rhombohedral B1 Ga1 P2 (R3m), under +1% of biaxial strain in the (0001) plane ({111} on the underlying cubic axes) / DFT (PBE) / lattice parameter a 3.581 Å / c 17.67 Å
Al2Ga2As3Sb (Pmm2) / DFT (PBEsol) / bulk modulus 65 GPa
CuPt-ordered Ga0.5Al0.5As, (11-20) slab, 4.0 Å film / DFT (r2SCAN) / electron affinity 3.63 eV
La2Pd2ZnSn (Pc), neutral Pd-on-Sn antisite, 24-atom cell, from the pure elements / DFT (r2SCAN) (remark: doubtful: it includes the strain energy of another functional's geometry) / formation energy 0.00 eV
3C-SiC (F-43m) / PW91 / V/N 10.5 A^3/atom [measured: volume = 10.35 Å³/atom (diffraction)]
AlBN2 (Cm), (010) surface, 4.0 Å film / DFT (PBE) / E_vac − E_VBM 4.80 eV
orthorhombic tridymite (SiO2) (C2221), (110) surface, 4.4 Å film / HSE06@PBE / computed energy band gap 7.45 eV [measured: bulk SiO2 (quartz, P3121): band gap = 9.0 eV (approximate)]
monoclinic ordered W0.5Mo0.5SSe (Cm) / DFT (LDA) (remark: doubtful: it includes the strain energy of another functional's geometry) / formation energy per atom -0.86 eV per atom
rh-In2O3, (0001) slab, 4.9 Å film / DFT (PBEsol) / computed energy band gap 1.15 eV [measured: bulk In2O3 (corundum (α), R-3c): optical gap = 3.7 eV]
orthorhombic ordered Hf0.5Ti0.5GeSi (F222) / PET-OMat-S (machine-learned potential) / V/N 16.2 A^3/atom
monoclinic Hf2 N6 Nb1 Zr3 (P2/m), point defect C(N) (next to 1 Hf, 1 Nb and 4 Zr), 1 in 12 / SevenNet-l3i5 (machine-learned potential) / substitution energy 1.22 eV
trigonal ordered Mg0.25Cd0.25Zn0.5S (P3m1), neutral point defect V(S) (next to 1 Cd and 3 Zn), 32-atom cell, from the pure elements / DFT (PBE) / formation energy 3.12 eV
trigonal ordered Mg0.5Cd0.5Te (P3m1) / DFT (LDA) / computed energy band gap 1.13 eV
rhombohedral ordered Mg0.5Zn0.5O (R-3m), neutral point defect Li(i), 28-atom cell / DFT (PBEsol) / displacement d_max of the most displaced host atom 0.335 Å
monoclinic C10 Si8 Sn1 Ti1 (Pm) / MACE-MPA-0+D3(BJ) (machine-learned potential) / bulk modulus 201 GPa
rhombohedral C1 Ge1 Si2 (R3m), neutral point defect Si(Ge) (site 1 of 2), 32-atom cell, from the pure elements / PBEsol+D3 (remark: doubtful: it includes the strain energy of another functional's geometry) / formation energy -0.29 eV
LiInO2 (I41/amd) / DFT (PBE) / computed largest spacing between adjacent energy levels near the Fermi level 1.995 eV / computed E_LUMO − E_HOMO 1.995 eV [measured: band gap = 4.0 eV (tetragonal, powder, UV-vis diffuse reflectance)]
rhombohedral Ag1 Au4 (R-3m) / EAM (force field) / bulk modulus 150 GPa
cubic Mg3 Ru2 (P4_132) / DFT (PBEsol) / N(E) within ~0.4 eV of EF 0.507 states/eV per atom
cubic ordered AlSb0.25As0.75 (P-43m), point defect Se(Sb), 1 in 4 / LDA (VWN) / computed largest spacing between adjacent energy levels near the Fermi level 0.711 eV / computed E_LUMO − E_HOMO 0.000 eV
orthorhombic B4 Fe1 (Pnnm), (010) slab, 5.3 Å film / DFT (LDA) / work function 6.12 eV
Al1 Co1, (110) film, about 8 Å thick, with Fe for the outermost Al / DFT (PBEsol) / N(E) within ~0.2 eV of EF 0.885 states/eV per atom / DOS spin polarization near EF -41.16 % / maximum local spin moment 2.825 μ_B
trigonal Ge1 S1 Sn2 Te2 (P3m1), (11-20) slab, 6.3 Å film / DFT (PBEsol) / E_vac − E_VBM 4.52 eV
A15 Nb3Sn (Pm-3n) / DFT (r2SCAN) (remark: doubtful: the average over energy may be far from the value at the Fermi level itself, and can even change the other way) / N(E) within ~0.4 eV of EF 1.105 states/eV per atom
orthorhombic Pd1 Si2 Ti1 (Pmn2_1), point defect Al(Si) (next to 4 Pd, 4 Si and 3 Ti), 1 in 16 / DFT (PBE) (remark: doubtful: the average over energy may be far from the value at the Fermi level itself, and can even change the other way) / N(E) within ~0.4 eV of EF 0.436 states/eV per atom
TiPtSe2Te2 (P-3m1), Al substituting for Pt, 1 in 4 / rev-vdW-DF2 / substitution energy 0.01 eV
rhombohedral Bi2Se3 (R-3m), sheet, 1 layer / DFT (LDA) (remark: doubtful: it includes the strain energy of another functional's geometry) / formation energy per atom -0.30 eV per atom
tetragonal Hf1 O2 (P4_2/nmc), (100) slab, 9.0 Å film / DFT (r2SCAN) / E_vac − E_VBM 5.29 eV
3R-WS2 (R3m), neutral point defect V(S) (site 2 of 2), 36-atom cell, W-rich / PET-OMat-S (machine-learned potential) (remark: doubtful: it includes the strain energy of another functional's geometry) / formation energy 1.53 eV
PdAl2 (Fm-3m) / DFT (PBEsol) (remark: doubtful: it includes the strain energy of another functional's geometry) / formation energy per atom -0.60 eV per atom
YTaSe6 (Pm), sheet, 2 layers / DFT (r2SCAN) / N(E) within ~0.2 eV of EF 0.226 states/eV per atom
MgTiN2 (Pnma), O substituting for N (next to 2 Mg and 3 Ti), 1 in 16 / DFT (r2SCAN) / lattice parameter a 6.055 Å / b-axis lattice constant 4.263 Å / c 7.086 Å / average distance from the impurity site to the 5 nearest atoms 2.118 Å / relative change in mean atomic volume -0.073 %